DFT results

beta-brass (CuZn) by PET-OMat-S (machine-learned potential) => volume 13.0 Å³ per atom [experiment: volume 12.77 Å³/atom (diffraction)]
Au<sub>2</sub>HgIn [P-6m2, no. 187], P = 0.5 GPa by DFT (PBE) => volume 22.8 Å³ per atom
Hf<sub>2</sub>ZrSi<sub>3</sub>N<sub>8</sub> [P1, no. 1], biaxially strained by +2% in the (010) plane by MACE-MPA-0+D3(BJ) (machine-learned potential) => volume 11.7 Å³ per atom
ordered WS<sub>1.5</sub>Se<sub>0.5</sub> [P-6m2, no. 187], P-6m2 atomic arrangement with 20% mixed pairs by GFN1-xTB (tight binding) => volume 17.4 Å³ per atom
CaMg<sub>2</sub>Sb<sub>2</sub> [P-3m1, no. 164], biaxially strained by +1.5% in the (0001) plane by PET-OMAD-S+D3(BJ) (machine-learned potential) => volume 26.8 Å³ per atom [experiment: unstrained CaMg2Sb2 (P-3m1): volume 28.51 Å³/atom (diffraction)]
TiPdSi<sub>2</sub> [Pmmm, no. 47] by DFT (PBEsol) => volume 13.8 Å³ per atom
SnGe<sub>2</sub>Se<sub>3</sub> [C2/m, no. 12] by PET-OMat-S (machine-learned potential) => volume 24.5 Å³ per atom
calcite-type zinc carbonate, P = 5 GPa by MACE-MPA-0 (machine-learned potential) => volume 9.5 Å³ per atom [experiment: ZnCO3 (R-3c) at ambient pressure: volume 9.39 Å³/atom (diffraction)]
AgCu<sub>5</sub>Al<sub>6</sub> [Pmmm, no. 47] by DFT (PBEsol) => volume 13.6 Å³ per atom
Pt<sub>7</sub>Ge<sub>2</sub>Si<sub>2</sub> [P3m1, no. 156] by DFT (r2SCAN) => volume 16.3 Å³ per atom
ordered Zr<sub>0.25</sub>Ti<sub>0.75</sub>O<sub>2</sub> [P-4m2, no. 115], biaxially strained by -1.2% in the (110) plane by GFN1-xTB (tight binding) => volume 10.8 Å³ per atom
Ti<sub>2</sub>IrNiSi<sub>4</sub> [Pm, no. 6] by DFT (PBEsol) => volume 13.5 Å³ per atom